Calculated properties

| Compound | Space group | System | measured | Method | Result |
|---|---|---|---|---|---|
| Magnéli phase Ti5O9 | - | - | a = 5.569 Å (X-ray diffraction, on the paper's own axes) | r2SCAN | lattice constant a 5.578 angstrom; length of lattice vector b 7.113 angstrom; unit cell dimension c 8.476 angstrom |
| AuLa2 | Pnma | Ag incorporated on the Au sublattice (AgAu), 1 in 8 | - | r2SCAN | lattice constant a 7.466 angstrom; length of lattice vector b 5.197 angstrom; unit cell dimension c 9.493 angstrom; mean dopant–neighbour distance over the 7 closest atoms 3.203 angstrom; relative change in volume per atom 0.295 % |
| Sn2Zn2P3As | C2 | Si incorporated on the P sublattice (SiP) (site 2 of 2), 8.33% Si | - | r2SCAN | lattice constant a 12.85 angstrom; length of lattice vector b 5.688 angstrom; unit cell dimension c 5.698 angstrom; mean dopant–neighbour distance over the 4 closest atoms 2.483 angstrom; relative change in volume per atom 0.342 % |
| FeGa3 | P42/mnm | Bi substituting for Ga (3-fold site), 1 in 24 | - | r2SCAN | lattice constant a 6.228 angstrom; unit cell dimension c 6.535 angstrom; mean dopant–neighbour distance over the 3 closest atoms 2.625 angstrom; relative change in volume per atom 2.004 % |
| RuTiSr2O6 | P4/mmm | - | - | r2SCAN | lattice constant a 5.567 angstrom; unit cell dimension c 3.857 angstrom; density ρ 5.837 g/cc; mean nearest-neighbour distance 2.102 angstrom; mean interatomic distance between ruthenium and its 6 nearest neighbouring atoms 1.969 angstrom |
| BiMgRb | P4/nmm | - | - | r2SCAN | lattice constant a 4.976 angstrom; unit cell dimension c 8.721 angstrom |
| orthorhombic barium orthosilicate | - | Na incorporated on the Ba sublattice (NaBa) (20-fold site), 1 in 8 | - | r2SCAN | lattice constant a 7.501 angstrom; length of lattice vector b 5.783 angstrom; unit cell dimension c 10.34 angstrom; ⟨dNN⟩ at the dopant site 2.470 angstrom; relative change in volume per atom 0.258 % |
| FeHfBa2O6 | Fm-3m | - | - | r2SCAN | lattice constant a 8.108 angstrom |
| GaAl3As2Sb2 | P-4m2 | - | - | r2SCAN | lattice constant a 4.192 angstrom; unit cell dimension c 11.78 angstrom |
| δ-Pd2Al3 | P-3m1 | Ge substituting for Pd, 3.57% Ge | - | r2SCAN | lattice constant a 4.224 angstrom; unit cell dimension c 5.167 angstrom; mean dopant–neighbour distance over the 11 closest atoms 2.771 angstrom; relative change in volume per atom 0.450 % |
| In8P3Sb5 | P4mm | - | - | r2SCAN | lattice constant a 5.748 angstrom; unit cell dimension c 12.87 angstrom |
| cubic uranium dioxide | - | N incorporated on the O sublattice (NO), 1 in 16 | - | PBEsol | lattice constant a 5.345 angstrom; mean dopant–neighbour distance over the 4 closest atoms 2.278 angstrom; relative change in volume per atom -0.575 % |